Simulation summary

Sn3HgCs2Se8 (P212121) by BLYP (remark: it relaxed far from the starting structure) → formation energy -0.60 eV/atom
VAgK2S4 (Fddd) by rVV10 → formation energy -1.01 eV/atom
AsSeI (P21/c) by r2SCAN+D4 → formation energy -0.18 eV/atom
rhombohedral boron carbide (R-3m) by MS2 → formation energy -0.04 eV/atom; vs observed: formation enthalpy = -71.55 kJ/mol (298 K)
β-lithium aluminide by vdW-DF-cx → formation energy -0.17 eV/atom; vs observed: formation enthalpy = -13 kcal/mol, or -0.282 eV/atom (298 K)
kotoite-type magnesium orthoborate by HSE06+D3 → formation energy -2.82 eV/atom
KZn4B3O9 (P2/c) by revPBE → formation energy -1.84 eV/atom
VCl3 (R-3) by vdW-DF3-opt2 → formation energy -1.45 eV/atom; vs observed: formation enthalpy = -580.8 kJ/mol (298 K, standard value quoted from the CRC Handbook)
Mo4Y2O15 (P21/c) by HSE06 → formation energy -2.45 eV/atom
C15 Rh2Lu by PET-OMATPES (a learned potential that was trained on r2SCAN), at its own relaxed structure and not DFT's → formation energy -0.82 eV/atom
gadolinium calcium oxoborate (Cm) by optB86b-vdW → formation energy -3.16 eV/atom
chalcopyrite cadmium silicon arsenide by r²SCAN → formation energy -0.20 eV/atom; vs observed: formation enthalpy = -74.5 kJ/mol, or -0.193 eV/atom
alpha-quartz germanium oxide (P3121) by PET-OMat (a learned potential that was trained on PBE), at its own relaxed structure and not DFT's → formation energy -1.61 eV/atom; vs observed: formation enthalpy = -131.7 kcal/mol (quartz type)
CsCl-type IrLu by r2SCAN, corrected for spin-orbit coupling → formation energy -1.01 eV/atom; vs observed: formation enthalpy = -171 kJ/mol (298 K, high temperature calorimetry)
PbLi2GeS4 (I-42m) by r2SCAN, corrected for spin-orbit coupling → formation energy -0.92 eV/atom
defect chalcopyrite mercury indium selenide by r2SCAN+rVV10 → formation energy -0.58 eV/atom
antifluorite lithium selenide (Fm-3m) by r2SCANh → formation energy -1.46 eV/atom; vs observed: formation enthalpy = -425.8 kJ/mol (electrochemistry and calorimetry)
tricobalt tetrasulfide (Fd-3m) by PBEsol → formation energy -0.56 eV/atom; vs observed: formation enthalpy = -358.99 kJ/mol (298 K)
orthorhombic Y-123 by SCAN → formation energy -2.09 eV/atom; vs observed: formation enthalpy = -2660 kJ/mol (solution calorimetry)
Zr2Ga (I4/mcm) by PET-OMat (a learned potential that was trained on PBE), at its own relaxed structure and not DFT's → formation energy -0.46 eV/atom; vs observed: formation enthalpy = -160 kJ/mol (give or take 0.022, by direct synthesis calorimetry)
Cu2PbO2 (C2/c) by rVV10 → formation energy -0.82 eV/atom
C14 Mn2Sc (P63/mmc) by revPBE+D3 → formation energy -0.21 eV/atom
AlNbNi2 (Fm-3m) by r²SCAN → formation energy -0.45 eV/atom
potassium metasilicate (P21/c) by HSE06+D3 → formation energy -2.51 eV/atom; vs observed: K2SiO3 (phase not stated): formation enthalpy = -372.5 kcal/mol (298 K, crystalline, from the elements)
Sn4Ni3 (C2/m) by r2SCAN0 → formation energy -0.14 eV/atom; vs observed: formation enthalpy = -168 kJ/mol, or -0.249 eV/atom (298 K)
C15 LaRu2 (Fd-3m) by HSE06 → formation energy -0.13 eV/atom
Rb5Li6B11O22 (C2) by RPBE → formation energy -2.22 eV/atom
defect chalcopyrite HgIn2Te4 (I-4) by BLYP → formation energy -0.31 eV/atom
Zn2CaP2 (P-3m1) by r²SCAN → formation energy -0.85 eV/atom
Na2B8O13 (P21/c) by LDA → formation energy -2.68 eV/atom; vs observed: formation enthalpy = -1413.2 kcal/mol (298 K)
Hg2SO4 (P2/c) by r2SCAN, corrected for spin-orbit coupling → formation energy -1.04 eV/atom; vs observed: formation enthalpy = -740 kJ/mol (298.15 K, CODATA evaluation of measurements)
AuLa (Pnma) by SCAN → formation energy -1.06 eV/atom